ScInO2 [#166] by SevenNet-l3i5 (machine-learned potential) (remark: without LO-TO splitting) -> ω_max(Γ) 622 cm^-1
Ba2LuVO6 [Fm-3m] by DFT-HSE06 -> mean atomic volume 13.7 Å³ per atom
ordered Cs0.5Rb0.5ScO2 [#187] by N12 -> average ε_∞ 4.238, zero-frequency electronic refractive index (directional average) 2.059, n_e − n_o -0.132
C40 CrSi2 [#180] by MACE-MPA-0 (machine-learned potential) (remark: without LO-TO splitting) -> ω_max(Γ) 409 cm^-1 [measured: highest zone-centre phonon 456 cm⁻¹ (the highest Raman-active mode, at 295 K, by Raman spectroscopy, on a single crystal)]
Zn2SeTe [R-3m] by DFT-PBEsol -> mean atomic volume 20.4 Å³ per atom
ordered Y3MgAl0.5In1.5 [#107] by DFT-PBEsol -> ΔH_f -0.40 eV/atom
2H-SiC, under uniaxial strain of -0.8% in the [1-100] direction by DFT-PBEsol -> calculated minimum direct band gap 3.858 eV [measured: unstrained SiC (3C, F-43m): smallest direct gap 6.0 eV (298 K)]
Pt2TiMg [#123] by DFT-PBEsol -> lowest Γ-point phonon frequency excluding acoustic modes (imaginary reported as negative) 78.34 cm^-1
ferroelectric TaLiO3, (10-10) in-plane biaxial strain of +1.6%, no out-of-plane cell relaxation by DFT-PBEsol -> lowest Γ-point phonon frequency excluding acoustic modes (imaginary reported as negative) 134.8 cm^-1, average ε_∞ 5.040, zero-frequency electronic refractive index (directional average) 2.245 [measured: unstrained TaLiO3 (R3c): electronic permittivity 4.73 (single crystal, at 500 nm, in the basal plane, square of index near 500 nm, not long-wavelength limit), refractive index 2.18 (at 633 nm, zero field)]
MgBa2As2 [#36] by PET-MAD-S 1.6 (machine-learned potential) (remark: without LO-TO splitting) -> ω_max(Γ) 255 cm^-1
Ca4RbP2As [#123] by PET-OMat-S (machine-learned potential) -> mean atomic volume 34.3 Å³ per atom
Ni4Cu3Ge2 [#164] by DFT-PBEsol -> ΔH_f -0.19 eV/atom
ordered InP0.5Sb0.5 [#12] by DFT (LDA) -> ΔH_f -0.02 eV/atom
Zn3STe2 [#21] by DFT-PBEsol -> directionally averaged hole effective mass (harmonic mean) 0.332 m_e, Hill-averaged shear modulus G_H 31.39 GPa, VRH-averaged elastic modulus E 80.88 GPa, Poisson's ratio (Voigt–Reuss–Hill average) 0.288, longitudinal sound speed in the polycrystalline material 4.202 km/s
PtGeSi [#44] by vdW-DF-cx (remark: without LO-TO splitting) -> ω_max(Γ) 272 cm^-1
SnMn4Mg [#216] by DFT-r2SCAN -> near-Fermi-level density of states (DOS, window half-width ≈ 0.4 eV) 1.259 states/eV per atom
ordered TaWS3.5Se0.5 [#156] by optB86b-vdW (remark: doubtful: it includes the strain energy of another functional's geometry) -> ΔH_f -0.88 eV/atom
SnGe5C2 [Cmm2] by DFT (LDA) -> mean atomic volume 17.2 Å³ per atom
TiSe [P-6m2] by GFN1-xTB (tight binding) -> mean atomic volume 18.0 Å³ per atom [measured: TiSe (P63/mmc): volume 17.06 Å³/atom (diffraction)]
Al3Ga5N7P [#156] by MACE-MPA-0 (machine-learned potential) -> bulk modulus 137 GPa
TiO3 [#63] by MVS (remark: doubtful) -> directionally averaged hole effective mass (harmonic mean) 3.391 m_e
YSi2 [P6/mmm] by optB88-vdW -> lowest Γ-point phonon frequency excluding acoustic modes (imaginary reported as negative) 110.8 cm^-1
ordered In0.75Ga0.25P0.25As0.75 [#160] by DFT-HSE06 -> ΔH_f -0.34 eV/atom
ZnPd5Hf [#123], constrained to the NbPd5Zn lattice by DFT (LDA) -> near-Fermi-level density of states (DOS, window half-width ≈ 0.2 eV) 0.543 states/eV per atom